DFT results

When an ultrathin sheet of SnSO4 is calculated with HSE06@PBE, the calculated E_g is 5.5 eV.
We ran HSE06@PBE on Mg2CdZnO4 in Pm (+0.8% (001) biaxial strain) and found that its calculated E_g is 2.8 eV.
We ran PBEsol on Ta3Ni8Al in R3m and found that its calculated E_g is 0.0 eV.
Measurements on Ba2ZrTiO6 (alloy, Pm-3m) find a band gap of 3.3 eV (diffuse reflectance). When Ba2ZrTiO6 in Fm-3m is calculated with r2SCAN, the calculated E_g is 2.8 eV.
When Al2CS in R-3m is calculated with RPBE, the calculated E_g is 0.0 eV.
When K2CO3 in P63/mmc is calculated with HSE06@PBE, the calculated E_g is 5.3 eV.
We ran PBEsol0 on AlBN2 in P-6m2 (at 4 GPa) and found that its calculated E_g is 3.8 eV.
We ran HSE06 on K2TaSbO6 in Fm-3m and found that its calculated E_g is 4.3 eV.